Calculated properties

Formula, Space group, System, Theory, Remark, Result, lab value
NiSi, "Pmmn, No. 59", -, DFT-PBEsol, -, V/N 11.4 A^3/atom, NiSi (Pnma): volume 12.10 Å³/atom (diffraction)
HfGeO4, "Cmmm, No. 65", (001)-plane biaxial strain: -1%, DFT (LDA), -, V/N 10.5 A^3/atom, unstrained HfGeO4 (I41/a): volume 10.34 Å³/atom (diffraction)
Mg2Cd4S3Te3, "P3m1, No. 156", -, DFT (LDA), -, directional harmonic mean hole mass ⟨1/mh*⟩⁻¹ 0.258 m0, -
TlInNP, "R3m, No. 160", external pressure of 6 GPa, r2SCAN+SOC, -, D(EF) 0.152 states/eV per atom, -
W2MoO9, "Cmmm, No. 65", external pressure of 2.5 GPa, DFT-PBE, -, "calculated direct gap Eg,dir 1.032 eV", -
Cu2FeSnS4, "Fmm2, No. 42", -, DFT-PBE, -, V/N 20.1 A^3/atom, Cu2FeSnS4 (P-42m): volume 19.84 Å³/atom (diffraction)
PtNiSi, "I-4m2, No. 119", -, DFT-PBEsol, -, lattice constant a 3.904 angstrom; lattice parameter c 5.436 angstrom; ρ_calc 11.30 g/cm^3; average nearest-neighbor distance 2.379 angstrom, -
B3PAsSb, "Imm2, No. 44", -, MACE-MPA-0 (machine-learned potential), -, formation energy per atom 0.07 eV per atom, -
MoVSe4, "P-6m2, No. 187", (0001)-plane biaxial strain: -1.5%, rev-vdW-DF2, -, maximum atom-resolved spin moment 0.732 μB; strain energy per atom 5.924 meV/atom; ⟨σ∥⟩ (tension positive) -3.159 GPa, -
InAl5N6, P3m1, at 10 GPa, DFT-PBEsol, -, ΔV/V0 -4.743 %, -
Sn5SeTe4, "I4/mmm, No. 139", -, DFT-PBE, -, calculated energy band gap 0.00 eV, -
Ni2AlAs, "Pmc21, No. 26", "under biaxial strain of +3% in the (100) plane, other dimensions fixed", DFT-PBEsol, -, calculated energy band gap 0.00 eV, -
SnSiO4, "Pmn21, No. 31", (100)-plane biaxial strain: +0.75%, rigid-ion Morse (force field), -, strain energy per atom 1.625 meV/atom; ⟨σ∥⟩ (tension positive) 3.404 GPa, -
CuAlI4, -, 2D sheet, PW91, -, VBM depth below vacuum 4.85 eV, -
In2Te2S, -, sheet, HSEsol, -, calculated energy band gap 0.00 eV, -
Sc5YN6, C2/m, -, PET-MAD-S 1.6+D3(BJ) (machine-learned potential), -, modulus of rigidity (Hill average) 160.6 GPa; Hill-averaged Young's modulus 375.7 GPa; Voigt-Reuss-Hill Poisson ratio ν_VRH 0.170; longitudinal acoustic velocity (polycrystalline average) 9.257 km s⁻¹; transverse wave speed cT in a polycrystalline solid 5.840 km s⁻¹; Debye temperature ΘD from the average sound velocity 843.2 K, -
Na2H8AsPO10, "Pm, No. 6", external pressure of 6 GPa, LAK, doubtful: the cell isn't fully relaxed, V/N 8.7 A^3/atom, -
Al3As2Sb, P3m1, +1% biaxial strain in the (0001) plane, DFT-r2SCAN, -, V/N 25.4 A^3/atom, -
rock-salt GeC, -, (001)-plane biaxial strain: -3%, LAK, -, V/N 10.0 A^3/atom, -
Ta3VO10, Pm, at 5 GPa, DFT-PBEsol, -, longest V bond length in the first coordination shell 2.021 angstrom; ΔV/V0 -2.356 %, -
beta-K2Hg3Ge2S8, -, "+3% strain along [100], no Poisson relaxation", LAK, -, calculated energy band gap 2.03 eV, unstrained K2Hg3Ge2S8 (C2): band gap 2.7 eV
InGa2Al3Sb6, "P31m, No. 157", uniaxial strain ε = -3.6% along [0001], DFT-PBE, -, strain energy per atom 12.21 meV/atom; σ_uniaxial (tensile > 0) -3.382 GPa, -
HfSnS4, -, sheet, DFT-HSE06, -, VBM depth below vacuum 7.26 eV, -
PbTi2HfO6, "P4/mmm, No. 123", -, WC, -, calculated energy band gap 0.00 eV, -
Sr2RuSnO6, P4/mmm, -, DFT-r2SCAN, -, lattice constant a 5.683 angstrom; lattice parameter c 3.989 angstrom; ρ_calc 6.330 g/cm^3; average nearest-neighbor distance 2.158 angstrom; d_min(Ru–first shell) 1.987 angstrom; longest Ru bond length in the first coordination shell 1.994 angstrom, -
Sn3SiC4, "Amm2, No. 38", Imm2 site ordering, DFT-PBE, doubtful, static dielectric constant 13.5, -
CoAgSn2, "Pmn21, No. 31", -, PET-OMat-S (machine-learned potential), -, B0 64 GPa, -
WTi2VO8, C2/m, -0.5% biaxial strain in the (010) plane, PET-OMat-S (machine-learned potential), -, V/N 11.0 A^3/atom, -
Mg4HfSiO8, F-43m, -, PBE0+D3(BJ)-ATM, -, "calculated direct gap Eg,dir 6.944 eV", -
Ga2NP, "R3m, No. 160", uniaxial strain ε = -0.8% along [0001], DFT-PBEsol, -, mean lateral strain ε_lat 0.186 %, -
Zr10Al3Sb3, "P-62m, No. 189", (0001)-plane biaxial strain: -2.4%, DFT-PBE, -, lattice constant a 8.185 angstrom; lattice parameter c 5.789 angstrom; ρ_calc 6.715 g/cm^3; average nearest-neighbor distance 2.819 angstrom; d_min(Sb–first shell) 2.844 angstrom; longest Sb bond length in the first coordination shell 3.370 angstrom, -
hcp Cu, -, (0001)-plane biaxial strain: -0.8%, DFT-PBEsol, -, lattice constant a 2.504 angstrom; lattice parameter c 4.143 angstrom; ρ_calc 9.381 g/cm^3; average nearest-neighbor distance 2.504 angstrom; d_min(Cu–first shell) 2.504 angstrom; longest Cu bond length in the first coordination shell 2.526 angstrom, unstrained Cu (Fm-3m): density 8.96 g/cm³ (at STP)